When Ba4CaZn (space group P4/mmm) is calculated with PET-OMat-S (machine-learned potential), the average volume per atom is 50.3 Å³ per atom.
When MgLaPdSi<sub>2</sub>(100) (space group I-4m2, no. 119) (12.5 Å thick film) is calculated with optB88-vdW, the work function φ is 3.91 eV.
We ran hybrid DFT (HSE06) on C40 tantalum disilicide (space group P6<sub>4</sub>22, no. 181) and found that its N(E) within ~0.4 eV of E<sub>F</sub> is 0.239 states/eV per atom, its isotropic shear modulus μ (Hill approximation) is 159.4 GPa, its polycrystalline Young's modulus (Hill) is 378.4 GPa, its elastic tensor component C<sub>11</sub> is 390.2 GPa, its elastic tensor component C<sub>12</sub> is 84.28 GPa and its elastic tensor component C<sub>13</sub> is 91.87 GPa. In the lab, it shows a shear modulus of 151 GPa (295 K, resonant ultrasound spectroscopy), a Young's modulus of 337 GPa (293 K), a C11 of 375.3 GPa (resonant ultrasound spectroscopy), a C12 of 78.4 GPa (resonant ultrasound spectroscopy) and a C13 of 90.1 GPa (resonant ultrasound spectroscopy).
We ran r2SCAN+rVV10 on Pb substituting for Si (site 1 of 7) in Sn4Ge5Si7 (space group Cm) (1 in 14) and found that its ΔE<sub>sub</sub> is 0.86 eV.